As measured, bulk Pd (phase not stated) has a band gap of 0 eV (a metal, no gap). When hexagonal close-packed palladium(10-10) surface (19.2 Å film) is calculated with r2SCAN meta-GGA, the calculated bandgap energy is 0.0 eV.
When CuGaBr4 in C2/m is calculated with vdW-DF-cx, the calculated bandgap energy is 0.3 eV.
We ran GW (G0W0@PBEsol) on NaLiTiMoO6 in R3, #146 and found that its calculated bandgap energy is 3.8 eV.
We ran HSEsol on Pb5S3SeTe in R3m, #160 and found that its calculated bandgap energy is 0.7 eV.
We ran DFT (PBEsol) on Sc2TiSiO7 in Cm, #8 and found that its calculated bandgap energy is 4.1 eV.
We ran PBE0 on Sn3SiO8 in R-3, #148 and found that its calculated bandgap energy is 3.3 eV.
We ran PBE+D4 on CsRbGa2S4(100) surface in C2, #5 (7.1 Å film) and found that its calculated bandgap energy is 2.8 eV.
Experimentally, bulk ZrS2 (1T, P-3m1) has a band gap of 1.68 eV. When the (001) facet of ZrS2 (zirconium disulfide) in P2_1/c, #14 (6.2 Å film) is calculated with HSE06@PBE, the calculated bandgap energy is 2.2 eV.
We ran DFT-LDA on GaAlAsSb(11-20) surface in P3m1, #156 (4.2 Å film) and found that its calculated bandgap energy is 1.6 eV.
Experiment gives bulk GaAs0.6P0.4 (alloy, F-43m) a band gap of 1.91 eV (300 K). We ran HSE06@PBE on Ga5P2As3(100) surface in Imm2, #44 (7.9 Å film) and found that its calculated bandgap energy is 1.7 eV.
When bulk Al2S3 (wurtzite) is measured, the band gap is 4.1 eV (298 K). When the (10-11) surface of Al2S3 in R-3c (7.5 Å film) is calculated with DFT (PBEsol), the calculated bandgap energy is 2.6 eV.
As measured, bulk Lu2O3 (cubic, Ia-3) has a band gap of 5.8 eV. We ran PBE+D3(BJ) on hexagonal lutetium oxide(0001) surface (17.3 Å film) and found that its calculated bandgap energy is 3.8 eV.
When Hf2VC3 in Immm, #71 is calculated with DFT (PBEsol), the calculated bandgap energy is 0.0 eV.
Experiment gives bulk SiO2 (P42/mnm) an optical gap of 8.75 eV (single crystal, 290 K, optical absorption threshold). We ran HSE06@PBE on the (110) facet of stishovite (silica) (8.9 Å film) and found that its calculated bandgap energy is 5.5 eV.
Experimentally, bulk ScTlS2 (P63/mmc) has a band gap of 1.51 eV (optical). When ScTlS2(11-20) surface in P6_3/mmc, #194 (3.8 Å film) is calculated with DFT (PBE), the calculated bandgap energy is 2.6 eV.
We ran DFT (PBEsol) on YCo2B2(101) surface in I4/mmm, #139 (13.3 Å film) and found that its calculated bandgap energy is 0.0 eV.
As measured, bulk Si (diamond, Fd-3m) has a band gap of 1.12 eV (300 K). We ran r2SCAN meta-GGA on the (111) surface of diamond cubic Si in Fd-3m (9.4 Å film, hydrogen-capped) and found that its calculated bandgap energy is 1.3 eV.
When an atomically thin sheet of WMoS3Se in Cm, #8 (2 layers) is calculated with PBE+D3(BJ), the calculated bandgap energy is 1.1 eV.
In experiments on bulk RuSi (P213), the band gap is 0.26 eV (electrical transport). We ran DFT (PBEsol) on FeSi-type ruthenium monosilicide(001) surface in P2_13, #198 (9.4 Å film) and found that its calculated bandgap energy is 0.0 eV.
When MgCdZn2O4 in P3m1 is calculated with HSE06 hybrid DFT, the calculated bandgap energy is 2.0 eV.
When YSc2InN4 in P2/m, #10 is calculated with DFT-LDA, the calculated bandgap energy is 0.6 eV.
We ran HSE06@PBE on WMoSSe3 in Cm and found that its calculated bandgap energy is 1.3 eV.
When a (110) film of Ni2ZnGa (about 8 Å thick, with Pb for the outermost Ga) is calculated with DFT (PBEsol), the calculated bandgap energy is 0.0 eV.
When Li2TaNbO6 in R3, #146 is calculated with HSE06 hybrid DFT, the calculated bandgap energy is 4.9 eV.
We ran DFT-LDA on a thin (11-20)-oriented layer of NiCu (about 7 Å thick ({110} on the underlying cubic axes), with Ru for the outermost Cu) and found that its calculated bandgap energy is 0.0 eV.
Experimentally, Al0.75Ga0.25N (alloy, wurtzite, P63mc) has a band gap of 5.25 eV (film, 300 K, deep-UV photoluminescence). We ran HSE06@PBE on GaAl3N4(11-20) surface in P3m1, #156 (7.8 Å film) and found that its calculated bandgap energy is 3.7 eV.
When Mg3Zn2O5 in Immm, #71 is calculated with HSE06 hybrid DFT, the calculated bandgap energy is 4.2 eV.
Measurements on bulk NiTe2 (P-3m1) find a band gap of 0 eV (a metal, no gap). We ran DFT (PBEsol) on 1T-nickel ditelluride(11-20) surface (9.6 Å film) and found that its calculated bandgap energy is 0.0 eV.
When Ga2AlSb3(110) surface in C222_1, #20 (17.4 Å film) is calculated with DFT (PBEsol), the calculated bandgap energy is 0.6 eV.
When γ-CsPbI3 in Pnma is calculated with HSEsol, the calculated bandgap energy is 3.2 eV.
When a thin (110)-oriented layer of Fe3Ga (about 8 Å thick, with Ru for the outermost Fe) is calculated with DFT (PBEsol), the calculated bandgap energy is 0.0 eV.
When monoclinic sodium hydroxide(010) surface (6.7 Å film) is calculated with DFT (PBEsol), the calculated bandgap energy is 2.7 eV.